First-principles data

DFT-PBEsol run on α-titanium (P6_3/mmc) finished: longitudinal sound speed in the polycrystalline material = 6.123 km s⁻¹, isotropic aggregate VS = 3.072 km s⁻¹, Debye temperature derived from elastic moduli = 401.8 K; vs lab value: longitudinal speed of sound = 6130 m/s (293 K), transverse speed of sound = 3.12 km/s (at room temperature), Debye temperature = 420 K (compiled low-temperature limit)
r2SCAN+D3(BJ) run on As1 Mg2 Rb1 Se1 (I-4m2) finished: calculated Eg (direct) = 1.127 eV